Computed values

GLLB-SC run on α-dilithium oxide finished: calculated minimum direct band gap = 9.188 eV
DFT-PBE run on delafossite silver indium oxide, biaxial ε∥ = +1.5%, (0001) plane finished: calculated minimum direct band gap = 0.899 eV; vs measured: unstrained AgInO2 (3-layer polytype, R-3m): smallest direct gap 3.0 eV (powder, diffuse reflectance)
GW (G0W0@PBE) run on wurtzite zinc monoxide [P6_3mc], -1% axial strain in the [0001] direction finished: calculated minimum direct band gap = 1.870 eV; vs measured: unstrained ZnO (wurtzite, P63mc): band gap 3.2 eV
GW (G0W0@PBE) run on potassium metatantalate (KTaO3) [Pm-3m] finished: calculated minimum direct band gap = 4.113 eV; vs measured: smallest direct gap 4.35 eV (single crystal, spectroscopic ellipsometry)
HSE06@PBE run on wurtzite carborundum, -2.25% (10-10) biaxial strain, out-of-plane dimension fixed finished: calculated minimum direct band gap = 5.038 eV; vs measured: unstrained SiC (3C, F-43m): smallest direct gap 6.0 eV (298 K)
mBJ run on YRbS2 [R-3m] finished: calculated minimum direct band gap = 3.919 eV
GLLB-SC run on CuAlTe2 [I-42d] finished: calculated minimum direct band gap = 2.451 eV; vs measured: band gap 2.06 eV (chalcopyrite, 300 K)
hybrid DFT (HSE06) run on diamond cubic Si [Fd-3m], at 3 GPa finished: calculated minimum direct band gap = 3.335 eV; vs measured: Si (Fd-3m) at ambient pressure: smallest direct gap 3.3 eV (298 K)
HSE06@PBE run on Mg2SrSb2 [P-3m1], biaxial ε∥ = -1%, (0001) plane finished: calculated minimum direct band gap = 2.317 eV
PBEsol+D3 run on ZnAl2O4 spinel [Fd-3m] finished: calculated minimum direct band gap = 3.999 eV
HSE06@PBE run on lithium calcium orthosilicate (Li2CaSiO4) [I-42m] finished: calculated minimum direct band gap = 7.697 eV
PBE0@PBE run on sodium antimony hexafluoride (NaSbF6) [Fm-3m], at 6 gigapascals finished: calculated minimum direct band gap = 8.824 eV
PBE+SOC run on InGaN2 [P-4m2] finished: calculated minimum direct band gap = 0.330 eV; vs measured: In0.5Ga0.5N (alloy, wurtzite, P63mc): band gap 1.75 eV (film, 295 K, optical absorption)
HSE06@PBE run on CuAu-ordered AlGaN2 [P-4m2] finished: calculated minimum direct band gap = 4.162 eV
GW (G0W0@PBE) run on antifluorite diberyllium carbide, biaxial ε∥ = +1.6%, (001) plane finished: calculated minimum direct band gap = 4.954 eV
PBE0@PBE run on YSeH [P-6m2], +0.8% axial strain in the [11-20] direction finished: calculated minimum direct band gap = 3.392 eV
hybrid DFT (HSE06) run on rhombohedral Al4C3 [R-3m], +2.25% uniaxial strain along [0001], other dimensions held finished: calculated minimum direct band gap = 2.910 eV
DFT-PBEsol run on hexagonal lanthanum sesquioxide, +1% axial strain in the [11-20] direction finished: calculated minimum direct band gap = 3.872 eV; vs measured: La2O3 (C-form, Ia-3): optical gap 5.6 eV (film, onset of strong absorption, UV absorption edge)
PBE0@PBE run on antifluorite Na2S [Fm-3m], -3% biaxial strain in the (110) plane finished: calculated minimum direct band gap = 4.285 eV
GW (G0W0@PBEsol) run on cubic cadmium(II) telluride finished: calculated minimum direct band gap = 1.371 eV; vs measured: band gap 1.45 eV (cubic)
DFT-PBEsol run on OsSb2 [Pnnm] finished: calculated minimum direct band gap = 0.774 eV
DFT-PBEsol run on half-Heusler SnAuSc, at 0.5 gigapascals (remark: doubtful: the gap is so narrow that the bands may be crossed or inverted) finished: calculated minimum direct band gap = 1.395 eV
HSEsol run on sodium azide (NaN3) [C2/m] finished: calculated minimum direct band gap = 5.762 eV
hybrid DFT (HSE06) run on antifluorite dirubidium selenide [Fm-3m], at 2 gigapascals finished: calculated minimum direct band gap = 3.501 eV
DFT (r2SCAN) run on Ge3Si [P-4m2], +3% (001) biaxial strain, out-of-plane dimension fixed finished: calculated minimum direct band gap = 0.462 eV
DFT-PBEsol run on antifluorite disodium selenide, at 1 gigapascals finished: calculated minimum direct band gap = 2.109 eV
HSE06@PBE run on α-anhydrous beryllium sulfate, biaxial ε∥ = +2.4%, (001) plane finished: calculated minimum direct band gap = 9.051 eV
DFT-PBEsol run on silver gallium ditelluride (AgGaTe2) [I-42d] finished: calculated minimum direct band gap = 0.269 eV; vs measured: band gap 1.32 eV
rev-vdW-DF2 run on boron nitride (BN) [P-6m2] finished: calculated minimum direct band gap = 4.402 eV; vs measured: BN (hexagonal (h-BN), P63/mmc): smallest direct gap 6.4 eV (film, 300 K, photocurrent spectroscopy)
GW (G0W0@PBE) run on B3 aluminium arsenide, +0.8% axial strain in the [001] direction finished: calculated minimum direct band gap = 2.910 eV; vs measured: unstrained AlAs (F-43m): smallest direct gap 3.02 eV (298 K, at zone centre)
GW (G0W0@PBE) run on wurtzite aluminium nitride, biaxial ε∥ = -1%, (0001) plane finished: calculated minimum direct band gap = 5.932 eV; vs measured: unstrained AlN (2H, P63mc): band gap 6.2 eV (direct)
GW (G0W0@PBE) run on alpha-germanium(II) telluride, biaxial ε∥ = -2%, (0001) plane (remark: doubtful: the gap is so narrow that the bands may be crossed or inverted) finished: calculated minimum direct band gap = 0.440 eV